Computed values

We ran PBEsol on RbBaSbCl6 (space group P312) and found that its C13 is 7.96 GPa, its C33 is 8.70 GPa, its C44 is 4.97 GPa, its Poisson's ratio νH in the Hill approximation is 0.334, its polycrystalline longitudinal sound velocity is 2.427 km/s and its polycrystalline transverse sound velocity is 1.211 km/s.

When In3Al2PAs4 (space group R3m) is calculated with HSE06, the mean atomic volume is 25.6 Å³/atom.

When Zr3Ru2NbN6 (space group P3m1) is calculated with PBEsol, the mean atomic volume is 10.7 Å³/atom.

When NiAu3 (space group P4/mmm) (-4.5% biaxial strain in (001), no Poisson relaxation) is calculated with AM05, the theoretical band gap is 0.00 eV.

We ran HSE06 on Zr5Ta (space group P-62m) (remark: doubtful: the cell is unstable against strain in DFT) and found that its modulus of rigidity (Hill average) is 30.04 GPa, its Hill Young's modulus EH is 82.68 GPa, its C11 is 142.5 GPa, its C12 is 108.8 GPa, its C13 is 72.71 GPa and its C33 is 209.3 GPa.

When CdSnGe2P4 (space group I-4) (on the lattice of CdZnGe2P4) is calculated with r2SCAN, the average distance from each atom to its closest neighbor is 2.346 Å and the average of the 4 shortest interatomic distances from the Sn site is 2.522 Å.

We ran HSE06 on ScBiS2 (space group C2/c) and found that its mean atomic volume is 24.6 Å³/atom.

When Cu2Al2Te2SeS (space group P1) is calculated with PET-MAD-S 1.6 (machine-learned potential), the polycrystalline transverse sound velocity is 2.377 km/s and the Debye temperature from elastic wave velocities is 276.5 K.

We ran PBEsol on L10 NbIr (ε_biax = +0.8% in the (110) plane) and found that its electronic DOS in a window of about ±0.2 eV centered on the Fermi energy is 0.829 states/eV per atom, its average Fermi velocity is 6.150 10⁵ m/s, its energy relative to the unstrained structure is 1.896 meV atom⁻¹ and its direction-averaged in-plane stress σip (positive for tension) is 2.288 GPa.

When V3Cr (space group Fm-3m) (on the lattice of V3Mo) is calculated with r²SCAN-L, the spin polarization around the Fermi energy is -19.74 %.

We ran r²SCAN+rVV10 on K3MgCuBiO6 (space group C2) (remark: doubtful) and found that its me* is 3.46 m_0.

We ran PBEsol on MgSn2As2 (space group Cmc21) and found that its lowest ω_opt(Γ) (< 0 if imaginary) is 43.79 cm⁻¹.

We ran PET-MAD-S 1.6 (machine-learned potential) on Hf2AlSi2 (space group Immm) (+1.6% biaxial strain in the (010) plane) and found that its lowest ω_opt(Γ) (< 0 if imaginary) is 85.59 cm⁻¹.

We ran PET-OMAD-S (machine-learned potential) on Cu2InGaS4 (space group I-4) (uniaxial strain ∥ [110]: +0.75%) and found that its mean atomic volume is 19.5 Å³/atom.

When corundum-type indium sesquioxide (ε_biax = +0.75% in the (11-20) plane) is calculated with PBEsol (remark: doubtful), the average high-frequency dielectric constant is 5.193 and the n∞ (orientational average) is 2.279. When unstrained In2O3 (Ia-3) is measured, the electronic permittivity is 4.08 (single crystal) and the refractive index is 2.043 (single crystal, at 800 nm).

We ran HSE06 on NaCuHgSnSSe3 (space group P1) and found that its E_f is -0.55 eV/atom.

We ran PET-OMat-S (machine-learned potential) on Na2CaPbCl6 (space group R3) and found that its bulk elastic modulus is 23 GPa.

We ran PBEsol on CoNiFe (space group Imm2) and found that its Poisson's ratio νH in the Hill approximation is 0.315, its polycrystalline longitudinal sound velocity is 6.179 km/s, its polycrystalline transverse sound velocity is 3.209 km/s and its Debye temperature from elastic wave velocities is 485.7 K. In experiments on CoNiFe (Fm-3m), the Poisson's ratio is 0.35 (polycrystal).

When IrRh7 (space group Fm-3m) is calculated with r²SCAN+SOC, the mean atomic volume is 13.8 Å³/atom.

When Ba2IBr3 (space group P-4m2) is calculated with AFQMC, the cohesive energy is 4.003 eV/atom.

We ran PBEsol on SnO2 (stannic oxide) (space group Pbca) and found that its mean atomic volume is 12.7 Å³/atom. Experimentally, SnO2 (P42/mnm) has a volume of 11.92 Å³/atom (diffraction).

We ran r2SCAN on AuIn3As2Te2 (space group P-4m2) ([110]–[001] shear strain: +4.5%) and found that its average distance from each atom to its closest neighbor is 2.676 Å, its distance from arsenic to the closest atom in its first coordination shell is 2.653 Å and its longest As–X distance (X = first-shell neighbor) is 2.680 Å.

We ran HISS on Lu2AsBi (space group R-3m) (+2.4% biaxial strain in the (0001) plane, other dimensions held) and found that its electronic DOS in a window of about ±0.2 eV centered on the Fermi energy is 0.080 states/eV per atom, its energy relative to the unstrained structure is 14.64 meV atom⁻¹ and its direction-averaged in-plane stress σip (positive for tension) is 3.623 GPa.

When CsPdH3 (space group P63/mmc) is calculated with HSE06, the lowest ω_opt(Γ) (< 0 if imaginary) is -1167 cm⁻¹.